Simulation summary

CaAl2S4 [Fd-3m]
functional: PET-OMat-S (machine-learned potential)
remark: without LO-TO splitting
highest phonon wavenumber at q = 0 (without LO–TO splitting): 384 cm-1

tetragonal NaCuO [#139], -4.5% biaxial strain in the (100) plane
functional: PBE
electron effective mass m*: 0.59 m_0

orthorhombic Ba2BiTaO6 [#38]
functional: PBE
remark: doubtful
harmonic average of the effective mass of holes over crystal directions: 0.251 m_0

γ-TaNO
functional: HSE06@PBE
calculated minimum direct band gap: 3.752 eV
lab value: smallest direct gap 2.59 eV (powder, optical)

hcp platinum
functional: PBE
mass density: 20.59 g/cm^3
mean nearest-neighbour distance: 2.761 angstrom
cell length a: 2.761 angstrom
length of lattice vector c: 4.765 angstrom
closest interatomic contact involving platinum: 2.761 angstrom
lab value: Pt (native platinum, Fm-3m): density 21.45 g/cm³

2H-cuprous aluminate [#194], -4.5% uniaxial strain along [0001]
functional: HSE06
calculated energy gap: 3.8 eV

monoclinic PbSnS2 [#14]
functional: LDA
⟨d⟩ from the Pb site to its 6 NNs: 2.959 angstrom

hexagonal cadmium telluride (CdTe) [#194]
functional: PET-OMat-S (machine-learned potential)
formation energy per atom: -0.2 eV atom⁻¹
lab value: CdTe (zincblende, F-43m): formation enthalpy -22.1 kcal/mol

tetragonal Co2Cu3Al5 [#123]
functional: PBE
net magnetization: 0.1 μB per atom

tetragonal MnNiH4 [#123]
functional: vdW-DF2
N(E) within ~0.4 eV of EF: 0.304 states/eV per atom

rock-salt calcium selenide
functional: HSE06@PBE
calculated minimum direct band gap: 4.146 eV
lab value: smallest direct gap 4.9 eV (NaCl structure, 2 K, at X)

Sr2TiRuO6 [I4/m], +0.8% biaxial strain in the (001) plane
functional: PBEsol
remark: doubtful: the run may have ended in a false, metastable or unconverged electronic or spin state
N(E) within ~0.2 eV of EF: 0.553 states/eV per atom
largest local magnetic moment (spin contribution): 0.004 Bohr magnetons